When In4Se3S2 (C2/m) is calculated with PBEsol, the formation energy is -0.50 eV per atom.
When YBr3 (R-3) is calculated with HSE06+D3(BJ), the formation energy is -2.33 eV per atom. In the lab, it shows a formation enthalpy of -845.6 kJ/mol (298 K, solution calorimetry in 4 N HX).
We ran r2SCAN+D3(BJ) on α-V2O5 (Pmmn) and found that its formation energy is -2.45 eV per atom. When it is measured, the formation enthalpy is -1551 kJ/mol (powder, 298 K, standard enthalpy quoted from the CRC Handbook).
We ran HSE06+D3(BJ) on Ta2NbS6 (Cm) and found that its formation energy is -1.28 eV per atom.
When Y2CuSn (P4/mmm) is calculated with PET-OMAD-S (machine-learned potential), the formation energy is -0.47 eV per atom.
When SrLaPd2Sb2 (P-3m1) is calculated with HSE06, the formation energy is -1.24 eV per atom.
When TaTiHf4Si4 (P4/m) is calculated with r2SCAN, the formation energy is -0.84 eV per atom.
When AlHfPtPd (F-43m) is calculated with vdW-DF-cx (remark: doubtful: it includes the strain energy of another functional's geometry), the formation energy is -0.96 eV per atom.
When RbBrF2 (R-3m) is calculated with HSE06, the formation energy is -1.82 eV per atom.
When ordered In0.5Ga0.5S (P3m1) is calculated with r2SCAN+D3(BJ), the formation energy is -0.76 eV per atom.
When Hf2Zr3N4 (P-3m1) is calculated with PBEsol, the formation energy is -1.71 eV per atom.
We ran MACE-MPA-0 (machine-learned potential) on Sc3VN4 (Cmmm) and found that its formation energy is -1.73 eV per atom.